DFT results

PBEsol run on 2H delafossite CuO2Y (remark: doubtful) finished: κL,c(300 K) = 19.57 W m-1 K-1
PBEsol run on AgAuClI (Cm) finished: effective mass of electrons = 0.40 m_0
r²SCAN run on antiperovskite Ca3OSn (Pm-3m), (110) in-plane biaxial strain of +2.25% (remark: without LO-TO splitting) finished: highest Γ-point phonon frequency = 288 cm⁻¹
r2SCAN+rVV10 run on MnCoP4 (P2/m), on the lattice of MnRuP4 finished: magnetic moment per atom = 0.18 Bohr magnetons per atom
PET-OMat-S (machine-learned potential) run on Fe7Al2 (P-3m1) (remark: without LO-TO splitting) finished: highest Γ-point phonon frequency = 354 cm⁻¹
evGW0@r2SCAN run on beta-cristobalite O2Si (I-42d), shear strain of +4.5% between the [110] and [001] directions finished: calculated minimum direct energy gap = 9.394 eV [expt.: unstrained O2Si (P42/mnm): optical gap 8.75 eV (single crystal, 290 K, optical absorption threshold)]
PBEsol run on Al2BN4Sc (Pm) finished: average electronic part of the relative permittivity = 5.796, direction-averaged n(0) = 2.408
PBEsol run on L12 MnNi3, uniaxial strain ε = +2% along [001] (remark: without LO-TO splitting) finished: highest Γ-point phonon frequency = 299 cm⁻¹
HSE06 run on K2PBr5 (I4mm) (remark: doubtful: it includes the strain energy of another functional's geometry) finished: formation energy = -1.13 eV/atom
PET-OMat-S (machine-learned potential) run on HfV3Al2C2 (hafnium vanadium aluminum carbide) (P3m1) finished: cell volume per atom = 13.2 Å³ per atom
LDA run on In2Ga2PAs3 (R3m), at 4 GPa finished: cell volume per atom = 23.0 Å³ per atom
PET-OMat-S (machine-learned potential) run on Ti2NiPt intermetallic (P4mm) finished: lowest zone-center optical phonon frequency (negative if imaginary) = 103.8 cm⁻¹
PBEsol run on AuK5O2Se (P4/mmm) finished: static dielectric constant ε0 = 8.8
HSE06 run on VPd2Pt intermetallic (P4/mmm) finished: D(E) averaged from about 0.2 eV below to about 0.2 eV above EF = 0.419 states/eV per atom, spin polarization P close to the Fermi level = 29.81 %, GH = 87.64 GPa, E_VRH = 226.2 GPa, elastic modulus C11 = 248.2 GPa, elastic modulus C12 = 150.2 GPa
PET-MAD-S 1.6+D3(BJ) (machine-learned potential) run on ordered CuIn0.5Al0.5Te2 (I-4) finished: GH = 20.37 GPa, E_VRH = 54.07 GPa, elastic modulus C11 = 67.97 GPa, elastic modulus C12 = 43.89 GPa, elastic modulus C13 = 44.74 GPa, elastic modulus C33 = 66.82 GPa
r2SCAN+rVV10 run on Ba3O8Sb2 (R-3m), (0001) in-plane biaxial strain of +2.4% finished: calculated minimum direct energy gap = 3.512 eV
PBEsol run on SrCuGe (I41md) finished: formation energy = -0.41 eV/atom
r2SCAN+SOC run on TaV3Pt4 intermetallic (I4/mmm) finished: formation energy = -0.62 eV/atom
HSE06 run on LaPtAs (I41md) finished: lowest zone-center optical phonon frequency (negative if imaginary) = 41.76 cm⁻¹
PBEsol run on LiTiPdIn intermetallic (F-43m) finished: directionally averaged hole effective mass (harmonic mean) = 1.029 m_0, GH = 58.51 GPa, E_VRH = 150.5 GPa, elastic modulus C11 = 159.0 GPa, elastic modulus C12 = 96.62 GPa
LDA (VWN) run on ordered Hf4GaSi0.5Ge0.5 (P422) finished: D(E) averaged from about 0.4 eV below to about 0.4 eV above EF = 0.812 states/eV per atom
r²SCAN run on C54 Ge2Ti, under uniaxial strain of -1.5% in the [001] direction, other dimensions fixed finished: lowest zone-center optical phonon frequency (negative if imaginary) = 98.62 cm⁻¹
PET-MAD-S 1.6 (machine-learned potential) run on LaAu4Pd intermetallic (F-43m) finished: longitudinal sound speed in the polycrystalline material = 3.241 km/s, transverse acoustic velocity vT in polycrystalline form = 1.328 km/s, θD from the mean sound velocity = 164.8 K
r2SCAN+D4 run on AgBS2 (I-42d) (remark: doubtful) finished: directionally averaged hole effective mass (harmonic mean) = 0.812 m_0